At the DFT (r2SCAN) level, Na3Er2PuS6 (C2/m, no. 12) shows an average volume per atom of 22.7 Å3/atom. At the DFT (r2SCAN) level, VPd5Pt6 (Immm, no. 71) shows an average volume per atom of 14.9 Å3/atom. When Ba2In2O5 (Ima2) is measured, the volume is 16.97 Å³/atom (diffraction). According to DFT (r2SCAN), barium indium oxide (Pmm2, no. 25) has an average volume per atom of 16.8 Å3/atom. At the DFT (r2SCAN) level, SrCa2TeO6 (R-3, no. 148) shows an average volume per atom of 14.3 Å3/atom.